Simulation summary

When Au5Al (P4/mmm) is calculated with GGA-PBEsol, the length of lattice vector a is 3.447 Å, the unit cell dimension c is 8.452 Å, the density ρ is 16.73 g/cm³ and the ⟨d_NN⟩ is 2.752 Å.
Experimentally, C10H18Br2N4S2Sn (P-1) has a = 8.641, b = 7.236, c = 7.337 Å (293 K, X-ray diffraction, on the paper's own axes). We ran r²SCAN+D3(BJ) on C10H18Br2N4S2Sn (P-1) and found that its length of lattice vector a is 6.948 Å, its unit-cell parameter b is 7.255 Å, its unit cell dimension c is 8.602 Å, its density ρ is 2.155 g/cm³, its ⟨d_NN⟩ is 1.216 Å and its minimum first-shell coordination distance d_min of Br is 2.358 Å.
When Zr3Ti3C2N4 (Pmm2) (+1.2% uniaxial strain along [010]) is calculated with r²SCAN, the length of lattice vector a is 3.147 Å, the unit-cell parameter b is 4.531 Å, the unit cell dimension c is 9.450 Å, the density ρ is 6.128 g/cm³, the ⟨d_NN⟩ is 2.187 Å and the minimum first-shell coordination distance d_min of N is 2.140 Å.
When TaTiSi3C5 (Cm) (-1% uniaxial strain along [001]) is calculated with r²SCAN, the length of lattice vector a is 10.50 Å, the unit-cell parameter b is 3.189 Å, the unit cell dimension c is 7.914 Å, the density ρ is 5.353 g/cm³, the ⟨d_NN⟩ is 1.915 Å and the minimum first-shell coordination distance d_min of Ta is 2.056 Å.
In experiments on SrWO4 (scheelite, I41/a), the density is 6.35 g/cm³ (calculated from X-ray cell). When SrWO4 (P2/c) is calculated with GGA-PBEsol, the length of lattice vector a is 5.405 Å, the unit-cell parameter b is 5.790 Å, the unit cell dimension c is 5.332 Å, the density ρ is 6.706 g/cm³, the ⟨d_NN⟩ is 1.945 Å and the β (conventional cell) is 95.36 deg.
When Fe3As2O8 (P-1) (-2% biaxial strain in the (001) plane) is calculated with HSE, the length of lattice vector a is 5.103 Å, the unit-cell parameter b is 5.295 Å, the unit cell dimension c is 6.847 Å, the density ρ is 4.531 g/cm³, the ⟨d_NN⟩ is 1.746 Å and the minimum first-shell coordination distance d_min of As is 1.666 Å.
We ran GGA-PBEsol on Sc6Se5 (C2/m) and found that its length of lattice vector a is 6.523 Å, its unit-cell parameter b is 11.27 Å, its unit cell dimension c is 6.535 Å, its density ρ is 4.872 g/cm³, its ⟨d_NN⟩ is 2.642 Å and its β (conventional cell) is 109.5 deg.
When C8H18N2Te4 (C2/m) (+0.75% biaxial strain in the (100) plane) is calculated with r²SCAN+D3(BJ), the length of lattice vector a is 15.84 Å, the unit-cell parameter b is 7.535 Å, the unit cell dimension c is 7.470 Å, the density ρ is 2.435 g/cm³, the ⟨d_NN⟩ is 1.229 Å and the minimum first-shell coordination distance d_min of H is 1.055 Å.
We ran HSE on Y6WS12 (R-3) (-0.8% biaxial strain in the (0001) plane) and found that its length of lattice vector a is 11.55 Å, its unit cell dimension c is 11.31 Å, its density ρ is 4.200 g/cm³, its ⟨d_NN⟩ is 2.537 Å, its minimum first-shell coordination distance d_min of Y is 2.629 Å and its longest Y bond length in the first coordination shell is 3.043 Å.
We ran r²SCAN on Nb2CoIr (Pmn21) (-3% biaxial strain in the (010) plane) and found that its length of lattice vector a is 4.189 Å, its unit-cell parameter b is 5.757 Å, its unit cell dimension c is 5.161 Å, its density ρ is 11.66 g/cm³, its ⟨d_NN⟩ is 2.547 Å and its minimum first-shell coordination distance d_min of Ir is 2.600 Å.
When BaCo2Si (P63/mmc) is calculated with GGA-PBEsol, the length of lattice vector a is 4.026 Å, the unit cell dimension c is 11.03 Å, the density ρ is 6.074 g/cm³, the ⟨d_NN⟩ is 2.495 Å, the minimum first-shell coordination distance d_min of Co is 2.335 Å and the longest Co bond length in the first coordination shell is 2.365 Å.
We ran r²SCAN on AgNiO2 (C2/c) and found that its length of lattice vector a is 12.64 Å, its unit-cell parameter b is 2.915 Å, its unit cell dimension c is 5.227 Å, its density ρ is 7.234 g/cm³, its ⟨d_NN⟩ is 1.937 Å and its β (conventional cell) is 108.7 deg.
When ZrSnPtS6 (P3m1) (+1% biaxial strain in the (0001) plane) is calculated with HSE06+D3, the length of lattice vector a is 3.641 Å, the unit cell dimension c is 17.16 Å, the density ρ is 5.034 g/cm³, the ⟨d_NN⟩ is 2.501 Å, the minimum first-shell coordination distance d_min of Sn is 2.555 Å and the longest Sn bond length in the first coordination shell is 2.555 Å.
When Hf2MoWO10 (Pm) (+0.5% biaxial strain in the (001) plane) is calculated with r²SCAN, the length of lattice vector a is 6.465 Å, the unit-cell parameter b is 3.782 Å, the unit cell dimension c is 7.404 Å, the density ρ is 7.309 g/cm³, the ⟨d_NN⟩ is 1.884 Å and the minimum first-shell coordination distance d_min of O is 1.706 Å.
We ran GGA-PBEsol on Ge6S3Se2Te (Cm) (-1.2% biaxial strain in the (001) plane) and found that its length of lattice vector a is 12.67 Å, its unit-cell parameter b is 3.843 Å, its unit cell dimension c is 11.23 Å, its density ρ is 5.342 g/cm³, its ⟨d_NN⟩ is 2.553 Å and its minimum first-shell coordination distance d_min of S is 2.427 Å.
When CrFeCo4Al2 (R-3m) is calculated with r²SCAN, the length of lattice vector a is 4.005 Å, the unit cell dimension c is 19.60 Å, the density ρ is 7.272 g/cm³ and the ⟨d_NN⟩ is 2.441 Å.
We ran r²SCAN on Sc3Hf2ZrRu3Ir3 (Imm2) (-2.25% biaxial strain in the (010) plane) and found that its length of lattice vector a is 4.466 Å, its unit-cell parameter b is 13.95 Å, its unit cell dimension c is 6.304 Å, its density ρ is 12.37 g/cm³, its ⟨d_NN⟩ is 2.731 Å and its minimum first-shell coordination distance d_min of Sc is 2.726 Å.
We ran HSE on Sr2TaNbN2O4 (P4cc) and found that its length of lattice vector a is 5.573 Å, its unit cell dimension c is 8.538 Å, its density ρ is 6.776 g/cm³, its ⟨d_NN⟩ is 2.050 Å, its minimum first-shell coordination distance d_min of N is 1.807 Å and its longest N bond length in the first coordination shell is 1.861 Å.
When Pt2Ni3TiAl6 (Amm2) (+0.75% uniaxial strain along [100]) is calculated with r²SCAN, the length of lattice vector a is 2.867 Å, the unit-cell parameter b is 6.564 Å, the unit cell dimension c is 17.15 Å, the density ρ is 7.984 g/cm³, the ⟨d_NN⟩ is 2.526 Å and the minimum first-shell coordination distance d_min of Pt is 2.586 Å.
When Sn4GeS4Se (R3m) is calculated with r²SCAN, the length of lattice vector a is 4.033 Å, the unit cell dimension c is 53.46 Å, the density ρ is 4.991 g/cm³ and the ⟨d_NN⟩ is 2.715 Å.
When Co4NiAl5 (P4/mmm) is calculated with r²SCAN, the length of lattice vector a is 2.816 Å, the unit cell dimension c is 14.33 Å, the density ρ is 6.274 g/cm³ and the ⟨d_NN⟩ is 2.449 Å.
We ran r²SCAN+rVV10 on PbSnSe2 (Amm2) (+2% uniaxial strain along [010]) and found that its length of lattice vector a is 4.277 Å, its unit-cell parameter b is 4.356 Å, its unit cell dimension c is 11.90 Å, its density ρ is 7.247 g/cm³, its ⟨d_NN⟩ is 2.758 Å and its minimum first-shell coordination distance d_min of Pb is 2.855 Å.
Measurements on InSb (F-43m) find a density of 5.77 g/cm³ (300 K). We ran r²SCAN on InSb (Cmcm) and found that its length of lattice vector a is 6.079 Å, its unit-cell parameter b is 6.165 Å, its unit cell dimension c is 18.41 Å, its density ρ is 6.831 g/cm³, its ⟨d_NN⟩ is 2.968 Å and its minimum first-shell coordination distance d_min of Sb is 2.855 Å.
We ran GGA-PBEsol on Mn3Pt4Ni4 (Immm) (-1.5% biaxial strain in the (001) plane) (remark: not the ground state) and found that its length of lattice vector a is 2.654 Å, its unit-cell parameter b is 3.478 Å, its unit cell dimension c is 29.74 Å, its density ρ is 14.28 g/cm³, its ⟨d_NN⟩ is 2.538 Å and its minimum first-shell coordination distance d_min of Mn is 2.502 Å.
We ran HSE on Li5HCl4 (I4/mmm) (-1% uniaxial strain along [110]) and found that its length of lattice vector a is 3.518 Å, its unit cell dimension c is 25.09 Å, its density ρ is 1.899 g/cm³, its ⟨d_NN⟩ is 2.293 Å, its minimum first-shell coordination distance d_min of H is 2.043 Å and its longest H bond length in the first coordination shell is 2.043 Å.
We ran r²SCAN on AuAlTi2O6 (P4/mmm) (at 12 GPa) and found that its length of lattice vector a is 3.734 Å, its unit cell dimension c is 7.458 Å, its density ρ is 6.639 g/cm³, its ⟨d_NN⟩ is 1.992 Å, its minimum first-shell coordination distance d_min of Al is 2.349 Å and its longest Al bond length in the first coordination shell is 2.640 Å.
When HgZn3S2Se2 (R3m) (+1% biaxial strain in the (0001) plane) is calculated with HSE, the length of lattice vector a is 4.036 Å, the unit cell dimension c is 39.52 Å, the density ρ is 5.530 g/cm³, the ⟨d_NN⟩ is 2.420 Å, the minimum first-shell coordination distance d_min of S is 2.344 Å and the longest S bond length in the first coordination shell is 2.432 Å.
We ran r²SCAN on CoIrPt4Al8 (C2/m) (-0.8% biaxial strain in the (010) plane) and found that its length of lattice vector a is 13.75 Å, its unit-cell parameter b is 4.223 Å, its unit cell dimension c is 7.208 Å, its density ρ is 10.05 g/cm³, its ⟨d_NN⟩ is 2.508 Å and its minimum first-shell coordination distance d_min of Co is 2.541 Å.
We ran r²SCAN on Ti3Au3Zn3Al2Ga (P-1) and found that its length of lattice vector a is 5.673 Å, its unit-cell parameter b is 8.723 Å, its unit cell dimension c is 8.934 Å, its density ρ is 9.351 g/cm³ and its ⟨d_NN⟩ is 2.753 Å.
When Zr4Ir2Co (R-3m) (+1% biaxial strain in the (0001) plane) is calculated with GGA-PBEsol, the length of lattice vector a is 4.580 Å, the unit cell dimension c is 21.81 Å, the density ρ is 10.16 g/cm³, the ⟨d_NN⟩ is 2.740 Å, the minimum first-shell coordination distance d_min of Ir is 2.736 Å and the longest Ir bond length in the first coordination shell is 2.816 Å.
We ran r²SCAN on TiCo4Al3 (I4/mmm) and found that its length of lattice vector a is 4.044 Å, its unit cell dimension c is 11.47 Å, its density ρ is 6.451 g/cm³, its ⟨d_NN⟩ is 2.467 Å, its minimum first-shell coordination distance d_min of Co is 2.460 Å and its longest Co bond length in the first coordination shell is 2.488 Å.
When Hf2Zr2Al3 (P6/mmm) (-1% biaxial strain in the (0001) plane) is calculated with r²SCAN, the length of lattice vector a is 5.325 Å, the unit cell dimension c is 5.449 Å, the density ρ is 7.699 g/cm³, the ⟨d_NN⟩ is 2.773 Å, the minimum first-shell coordination distance d_min of Al is 2.662 Å and the longest Al bond length in the first coordination shell is 3.128 Å.